Simulation summary

AgAu6Sn (space group P-6m2) was studied in DFT-r2SCAN, where its cell volume per atom equals 18.1 Å^3/atom.

Ca2SnSbO6 (space group P21/m) was studied in DFT-r2SCAN, where its cell volume per atom equals 12.8 Å^3/atom.

Within DFT-r2SCAN, Y4AsPSe2 (space group P2/m) is found to have a cell volume per atom of 23.9 Å^3/atom.

Sc4RhGa2Al (space group R-3m) was studied in DFT-r2SCAN, where its cell volume per atom equals 18.3 Å^3/atom.

Within DFT-r2SCAN, Ru4Ga3B2 (space group P4/mmm) is found to have a cell volume per atom of 11.9 Å^3/atom.

Within r²SCAN+U, YbFeTeO6 (space group P-31c) is found to have a cell volume per atom of 12.2 Å^3/atom.

Within r²SCAN+U, BaMn3Ti18O38 (space group P-1) is found to have a cell volume per atom of 11.0 Å^3/atom. Experimentally, BaMn3Ti18O38 (R-3) has a volume of 10.95 Å³/atom (diffraction).

Within r²SCAN+rVV10, Ga2TeSeS (space group Cc) is found to have a cell volume per atom of 25.8 Å^3/atom.

Within DFT-r2SCAN, Ti2RhAl (space group F-43m) is found to have a cell volume per atom of 15.2 Å^3/atom.

Within DFT-r2SCAN, Ti4Ta2Au3C3 (space group C2/c) is found to have a cell volume per atom of 14.1 Å^3/atom.

Y3SbS6 (space group Cmc21) was studied in DFT-r2SCAN, where its cell volume per atom equals 24.0 Å^3/atom.

VNi6 (space group R-3m) was studied in DFT-r2SCAN, where its cell volume per atom equals 10.7 Å^3/atom.